Computed values

DFT-LDA gives the (100) ordered CdS0.2Se0.8 surface (space group No. 71) (7.9 Å slab) (remark: doubtful: it includes the strain energy of another functional's geometry) a specific surface energy of 0.65 J/m². HSE06 hybrid DFT gives the (10-11) TaNb6Co6 surface (space group No. 166) (8.4 Å slab) a work function Φ of 4.13 eV. r2SCAN meta-GGA predicts that the (100) Pt3Ni surface (space group No. 139) (3.8 Å slab) has a calculated band gap E_g of 0.00 eV. r2SCAN meta-GGA gives Ta4NiPt3Si4 (space group No. 215) a formation energy of -0.39 eV per atom. r2SCAN meta-GGA predicts that the (110) surface of MoPt2 (space group Immm) (13.5 Å film) has a mean nearest-neighbour distance of 2.648 Å, a separation of the film's two opposite outermost atomic planes of 11.33 Å and a minimum nearest-neighbour distance of 2.524 Å. r2SCAN meta-GGA predicts that a neutral Se-on-Pb antisite defect in La5Pb3Se (space group No. 193) (supercell of 36 atoms) has a near-Fermi-level density of states (DOS, window half-width ≈ 0.4 eV) of 0.708 states/eV per atom. HSE06 hybrid DFT gives a neutral Mn-on-Zn antisite defect (6-fold site) in MnZn2WO6 (space group No. 146) (supercell of 40 atoms) (remark: not the ground state) a calculated widest band gap in the vicinity of the Fermi level of 2.944 eV, a calculated HOMO-LUMO energy gap ΔE_HL of 2.944 eV, a net μ_spin per cell of 25 μ_B and a highest spin moment of any atom of 4.368 μ_B. r2SCAN meta-GGA gives the (11-20) ordered Ga0.5Al0.5Bi surface (space group No. 160) (11.2 Å slab) a specific surface energy of 0.44 J/m². DFT (PBEsol) gives the (0001) Co2Sn3 surface (space group No. 194) (6.3 Å slab) a specific surface energy of 0.84 J/m². rVV10 predicts that an atomically thin sheet of WSSe (space group No. 62) (2-layer stack) has a calculated lowest direct bandgap of 1.519 eV. As measured, WSSe (alloy, P63/mmc) has an optical gap of 1.77 eV (1 layer, micro-photoluminescence peak). HSE06 hybrid DFT predicts that the (10-10) surface of Ca3PdIn3Sn2 (space group P-62m) (6.5 Å film) (remark: doubtful: it includes the strain energy of another functional's geometry) has a specific surface energy of 0.84 J/m². HSE06 hybrid DFT gives the (111) surface of Rb2PdI6 (space group Fm-3m) (19.1 Å film) a VBM depth below vacuum of 6.06 eV.